{"compound": "GaAsO₃", "space_group": "Pnma, no. 62", "method": "DFT (r2SCAN)", "volume [Å³/atom]": 10.6}
{"compound": "MgSnGeO₄", "space_group": "Pnma, no. 62", "system": "non-spin-polarized", "method": "r²SCAN+rVV10", "density [g/cm³]": 4.35, "cohesive energy [eV/atom]": 4.98}
{"compound": "Na3ScBr6", "space_group": "P21/c", "method": "r²SCAN+rVV10", "hole self-trapping energy [eV]": 0.72, "depth of the self-trapped hole's level [eV]": 2.02}
{"compound": "ScHf₂PtGeSi", "space_group": "Cmcm, no. 63", "method": "DFT (r2SCAN)", "volume [Å³/atom]": 18.5}
{"compound": "LiBC", "space_group": "P63/mmc", "system": "(0001) surface", "method": "DFT (r2SCAN)", "remark": "may be polar", "surface energy [J/m2]": 2.09}
{"compound": "silicon diselenide", "space_group": "P4₂/nmc, no. 137", "method": "HSE06+D3", "net magnetic moment [μB/atom]": 0.00}
{"compound": "Ti2CuSb3", "space_group": "P-4m2", "method": "DFT (r2SCAN)", "volume [Å³/atom]": 19.8, "observed": "volume = 22.18 Å³/atom (diffraction)"}
{"compound": "CsGdOs₄Si₂As₂", "space_group": "P4/mmm, no. 123", "method": "DFT (r2SCAN)", "mean surface energy of the equilibrium shape [J/m²]": 0.72, "share of the equilibrium shape on its main form of face [%]": 67, "flatness of the equilibrium shape": 4.42, "elongation of the equilibrium shape": 1, "sphericity of the equilibrium shape": 0.66, "formation energy of a 5 nm particle [eV per atom]": -0.322}
{"compound": "Tm₆Ta₅C₁₁", "space_group": "C2/m, no. 12", "method": "DFT (r2SCAN)", "formation energy [eV/atom]": -0.69}
{"compound": "Zn₂Ni(BF₄)₂F₆", "space_group": "P3̄, no. 147", "method": "r²SCAN+rVV10", "density [g/cm³]": 3.73, "energy above competing phases [meV/atom]": 0, "cohesive energy [eV/atom]": 4.34}
{"compound": "Cu11Au7Si2", "space_group": "C2", "system": "(001) surface", "method": "DFT (r2SCAN)", "surface energy [J/m2]": 1.19}
{"compound": "SrPbSe₂", "space_group": "I4₁/amd, no. 141", "method": "r²SCAN+rVV10", "net magnetic moment [μB/atom]": 0.00}
{"compound": "HgIn2GeP4", "space_group": "P-42m", "method": "a learned potential, on slabs that it relaxed and DFT didn't", "mean surface energy of the equilibrium shape, from slabs that a learned potential relaxed and DFT didn't [J/m²]": 0.83, "share of the equilibrium shape on its main form of face, from slabs that a learned potential relaxed and DFT didn't [%]": 25, "flatness of the equilibrium shape, from slabs that a learned potential relaxed and DFT didn't": 1, "elongation of the equilibrium shape, from slabs that a learned potential relaxed and DFT didn't": 1.13, "sphericity of the equilibrium shape, from slabs that a learned potential relaxed and DFT didn't": 0.96}
{"compound": "Bi7As9O24", "space_group": "P1", "system": "Ge on As's site", "method": "r²SCAN+rVV10, against HSE06's band edges", "defect's donor level, below the conduction-band bottom [eV]": 1.76, "defect's acceptor level, above the valence-band top [eV]": 1.97, "defect's deepest level, from the nearer band edge [eV]": 1.76}
{"compound": "(310)-oriented BaPt₁₂ surface", "space_group": "I4/mmm, no. 139", "method": "DFT (r2SCAN)", "surface energy [J/m2]": 1.40}
{"compound": "Ta₉S₅", "space_group": "Aem2, no. 39", "method": "DFT (r2SCAN)", "bulk modulus [GPa]": 145}